DFT results

Within PBEsol, Al3CuTa4 [P3m1] is found to have a mean density of states in a window of roughly ±0.2 eV centred on E_F of 0.731 states/eV per atom.

Within DD-RSH-CAM, BiO2 [C2/c] (-2.4% [100] uniaxial strain, lateral dimensions fixed) is found to have a calculated VBM–CBM gap of 2.98 eV. Measurements on unstrained BiO2 (C2/c) find an optical gap of 2.0 eV (at an unstated temperature).